DFT results

According to PBEsol, intermetallic ScPtPdZn (space group I-4m2) has a mean atomic volume of 15.3 Å3/atom.
According to PBEsol, Cs2Ga2BiAsO (space group Cm) has a mean atomic volume of 28.7 Å3/atom.
According to PBEsol, intermetallic TiTaRu4Al2 (space group P4/mmm) has a mean atomic volume of 14.0 Å3/atom.
According to PBEsol, the indium thallium aluminum antimonide InTlAl3Sb5 (space group Imm2) has a mean atomic volume of 31.6 Å3/atom.
According to r2SCAN-L, intermetallic NbCuSn (space group P6_3/mmc) has a mean atomic volume of 17.1 Å3/atom.
At the HISS level, LaRhSiN (space group P4/nmm) shows a mean atomic volume of 16.1 Å3/atom.
According to HISS, the hafnium oxide Hf2O (space group P-3m1) has a mean atomic volume of 15.2 Å3/atom.
According to r²SCAN, FeSi (iron monosilicide) (space group Pm-3m) (biaxially strained by +1% in the (001) plane) has a mean atomic volume of 10.3 Å3/atom.
At the PET-OMat-S (machine-learned potential) level, BaCd2S3 (space group Immm) shows a mean atomic volume of 25.2 Å3/atom.
At the r2SCAN+rVV10+SOC level, ordered Cd0.25Mg0.75S (space group R-3m) shows a mean atomic volume of 18.1 Å3/atom.
At the r²SCAN level, InCu (space group Cmcm) shows a mean atomic volume of 17.5 Å3/atom.
At the HSE06 level, CsKPdI2Cl2 (space group P2/m) shows a mean atomic volume of 39.2 Å3/atom.
According to HISS, Y4NS3 (space group Cmmm) has a mean atomic volume of 19.3 Å3/atom.
According to LDA, the yttrium indium oxide Y3InO (space group Pm-3m) has a mean atomic volume of 20.2 Å3/atom.
At the Stillinger-Weber (force field) level, Zn7S2Se2Te3 (space group R3m) shows a mean atomic volume of 24.5 Å3/atom.
According to optPBE-vdW, intermetallic LaPt2ZnAg (space group F222) has a mean atomic volume of 20.8 Å3/atom.
At the HSE12s level, LaZnAl (space group Imm2) shows a mean atomic volume of 23.5 Å3/atom.
At the r²SCAN level, the magnesium lead tin selenide MgPbSn4Se6 (space group P2/m) shows a mean atomic volume of 26.7 Å3/atom.
At the WC level, the silver lead bromide Ag2PbBr4 (space group C2/m) shows a mean atomic volume of 30.0 Å3/atom.
According to LDA, CaS2 (calcium disulfide) (space group I4/mcm) has a mean atomic volume of 19.5 Å3/atom.
At the r²SCAN level, the magnesium cadmium copper oxide MgCdCu4O6 (space group Pmm2) shows a mean atomic volume of 10.8 Å3/atom.
According to EAM (force field), FePdCu2 (space group P4mm) (-1% uniaxial strain along [100]) has a mean atomic volume of 12.7 Å3/atom.
According to MACE-MPA-0 (machine-learned potential), intermetallic Nb4CuAgAl6 (space group C2/m) has a mean atomic volume of 16.0 Å3/atom.
At the r2SCAN+SOC level, Pd2B (space group Pnnm) shows a mean atomic volume of 12.7 Å3/atom. Measurements on it find a volume of 12.47 Å³/atom (diffraction).